[r2SCAN meta-GGA] TiMo3 (Immm, #71): energy of formation = -0.12 eV/atom
[DFT (PBEsol)] Rb3RhH6 (Fm-3m): mean electron mass = 0.53 m_e
[r2SCAN meta-GGA] In2Ga2N3As (P3m1): density of states within about 0.2 eV of the Fermi level = 0.069 states/eV per atom
[HSE06 hybrid DFT] Ni5Cu (P-6m2, #187): density of states within about 0.2 eV of the Fermi level = 0.296 states/eV per atom, spin polarisation near the Fermi level = -24.58 %, largest spin moment on one atom = 1.058 μB
[PET-OMAD-S (machine-learned potential)] NiAs-type IrSn (P63/mmc, #194), under biaxial strain of -0.75% in the (11-20) plane: volume = 19.1 Å³/atom; vs expt.: unstrained IrSn (P63/mmc): volume = 19.05 Å³/atom (diffraction)
[rVV10] C18H14N2O2Te2 (P21/c, #14): volume = 10.6 Å³/atom
[PET-OMat-S (machine-learned potential)] Sc3Pb7 (Cmmm, #65): energy of formation = -0.20 eV/atom
[TM] InB4N3P2 (R3m, #160) (remark: doubtful: it includes the strain energy of another functional's geometry): energy of formation = -0.08 eV/atom
[HSE06 hybrid DFT] 4H-germanium carbide, uniaxially strained by -3% along [0001]: calculated smallest direct gap = 3.805 eV, hole mass (harmonic mean over directions) = 0.374 m_e
[r²SCAN+D3(BJ)] rhombohedral potassium niobate, under biaxial strain of -3% in the (11-20) plane: volume = 12.4 Å³/atom; vs expt.: unstrained KNbO3 (P4mm): volume = 12.98 Å³/atom (diffraction)
[rVV10] C2H6Zn (P21/c, #14), external pressure of 2 GPa (remark: doubtful: it relaxed to a cell whose proportions differ from the given one's by over 8%): calculated band gap = 4.07 eV
[r²SCAN+D3(BJ)] ZnSeO4 (zinc selenate) (I41/a, #88), uniaxially strained by +1.5% along [100]: volume = 11.3 Å³/atom
[DFT-LDA] CuSn2O3 (P4mm, #99), uniaxially strained by +1.5% along [110]: calculated band gap = 0.00 eV
[DFT (PBEsol)] BaCaBiBr (R-3m): elastic constant C13 = 20.93 GPa, elastic constant C33 = 37.88 GPa, elastic constant C44 = 18.18 GPa, Poisson's ratio (Hill average) = 0.306, longitudinal speed of sound in a polycrystal = 3.018 km/s, transverse speed of sound in a polycrystal = 1.597 km/s
[SCAN] B5PAs2Sb2 (I-4m2) (remark: doubtful: it includes the strain energy of another functional's geometry): energy of formation = 0.11 eV/atom
[HSE06 hybrid DFT] K2Ti4O9 (potassium tetratitanate) (C2/m, #12), external pressure of 12 GPa (remark: doubtful): hole mass (harmonic mean over directions) = 5.408 m_e